Calculated properties

Experiment gives Ag3Ba4Ge20 (Pm-3n) a = 10.847 Å (clathrate type I, 298 K). vdW-DF-cx gives cubic Ag3Ba4Ge20 (Pm-3n) a lattice constant a of 10.827 Å.
AM05 predicts that monoclinic Co2Na7O6 (C2/c) has a lattice constant a of 14.868 Å, a lattice constant b of 5.759 Å, a lattice constant c of 10.478 Å and a cell angle β of 105.11 degrees.
In experiments on HoPO4 (I41/amd), a = 6.901, c = 6.031 Å (zircon). revPBE gives HoPO4 (I41/amd) a lattice constant a of 7.012 Å and a lattice constant c of 6.056 Å.
Measurements on Ba2NiWO6 (Fm-3m) find a = 8.06 Å (powder, diffraction). DFT (PBEsol) predicts that double perovskite barium nickel tungstate has a lattice constant a of 8.003 Å.
In experiments on CdS4Tm2 (Fd-3m), a = 11.085 Å (spinel). HSEsol gives CdS4Tm2 thiospinel a lattice constant a of 11.013 Å.
As measured, InLi (Fd-3m) has a = 6.75 Å (NaTl type, measured at 300 K, corrected to 10 K for thermal expansion). vdW-DF2 predicts that NaTl-type InLi has a lattice constant a of 7.136 Å.
In the lab, GeP4Rb4Se12 (Pca21) shows a = 14.188, b = 7.357, c = 24.291 Å (293 K, diffraction, on the paper's own axes). AM05 predicts that orthorhombic GeP4Rb4Se12 (Pca2_1) (remark: it relaxed far from the starting structure) has a lattice constant a of 14.962 Å, a lattice constant b of 7.393 Å and a lattice constant c of 24.750 Å.
B3LYP predicts that monoclinic AsISe (P2_1/c) (remark: it relaxed far from the starting structure) has a lattice constant a of 11.903 Å, a lattice constant b of 5.064 Å, a lattice constant c of 16.309 Å and a cell angle β of 141.65 degrees.
Experiment gives BeTe (F-43m) a = 5.627 Å (zincblende). PBE+D3 predicts that cubic beryllium telluride (F-43m) has a lattice constant a of 5.582 Å.
Experiment gives Ba3Cs2O14P4 (P212121) a = 9.017, b = 9.606, c = 18.689 Å (296 K, diffraction, on the paper's own axes). rVV10 predicts that orthorhombic Ba3Cs2O14P4 (P2_12_12_1) has a lattice constant a of 9.058 Å, a lattice constant b of 9.611 Å and a lattice constant c of 18.824 Å.
Measurements on LuPrSe3 (Cmcm) find a = 4.005, b = 12.996, c = 9.865 Å (single crystal, 193 K, single-crystal X-ray diffraction, on the paper's own axes). DFT (PBE) gives orthorhombic LuPrSe3 (Cmcm) a lattice constant a of 4.051 Å, a lattice constant b of 13.168 Å and a lattice constant c of 10.004 Å.
Experimentally, SiS2 (Ibam) has a = 5.564 Å (structure determination, on the paper's own axes). revPBE predicts that orthorhombic silicon disulfide (remark: it relaxed far from the starting structure) has a lattice constant a of 7.667 Å, a lattice constant b of 13.413 Å and a lattice constant c of 5.619 Å.
When UAl3 (Pm-3m) is measured, a = 4.29 Å (cP4). HSE06+D3 predicts that L12 uranium trialuminide has a lattice constant a of 4.215 Å.
In experiments on Ca4GdO(BO3)3 (Cm), a = 8.105, b = 16.032, c = 3.56 Å (295 K, powder XRD, on the paper's own axes). DFT (PBEsol) gives monoclinic gadolinium calcium oxyborate (Cm) a lattice constant a of 8.044 Å, a lattice constant b of 15.937 Å, a lattice constant c of 3.533 Å and a cell angle β of 101.22 degrees.
In experiments on YCo3B2 (P6/mmm), a = 5.051 Å (298 K). B3LYP predicts that YCo3B2 (P6/mmm) has a lattice constant a of 5.112 Å and a lattice constant c of 2.957 Å.
Experiment gives B2CsNbO6 (Pmn21) a = 7.527, b = 3.988, c = 9.717 Å (diffraction, on the paper's own axes). DFT (r2SCAN) predicts that orthorhombic B2CsNbO6 (Pmn2_1) has a lattice constant a of 7.577 Å, a lattice constant b of 3.998 Å and a lattice constant c of 9.762 Å.
AM05 predicts that Pd2HfGa (Fm-3m) has a lattice constant a of 6.331 Å.
In the lab, TiCr2 (P63/mmc) shows a = 4.9, c = 7.927 Å (hexagonal, high-temperature form). optB88-vdW gives C14 TiCr2 (P63/mmc) a lattice constant a of 4.866 Å and a lattice constant c of 7.793 Å.
Experimentally, V2O3 (R-3c) has a = 4.952, c = 14.002 Å (diffraction at ambient pressure). BLYP gives corundum-type vanadium(III) oxide (R-3c) a lattice constant a of 4.971 Å and a lattice constant c of 14.352 Å.
Experiment gives AlAu2Hf (Fm-3m) a = 6.55 Å (Cu2AlMn type, from two-phase alloy of this nominal composition, X-ray powder diffraction). BLYP predicts that cubic AlAu2Hf (Fm-3m) has a lattice constant a of 6.729 Å.
When Sm2Ti2O5S2 (I4/mmm) is measured, a = 3.819, c = 22.964 Å (diffraction). DFT (r2SCAN) predicts that Sm2Ti2O5S2 (I4/mmm) has a lattice constant a of 3.816 Å and a lattice constant c of 23.136 Å.
In experiments on Cu6Sn5 (C2/c), a = 11.022, b = 7.282, c = 9.827 Å (on the paper's own axes). PBE+D3 predicts that monoclinic Cu6Sn5 has a lattice constant a of 10.941 Å, a lattice constant b of 7.256 Å, a lattice constant c of 9.796 Å and a cell angle β of 98.67 degrees.
Measurements on ZnCr2S4 (Fd-3m) find a = 9.983 Å (spinel). LAK predicts that spinel ZnCr2S4 (Fd-3m) has a lattice constant a of 10.134 Å.
In the lab, Nb3Pb (Pm-3n) shows a = 5.27 Å (Cr3Si type). hybrid DFT (HSE06) predicts that A15 Nb3Pb (Pm-3n) has a lattice constant a of 5.323 Å.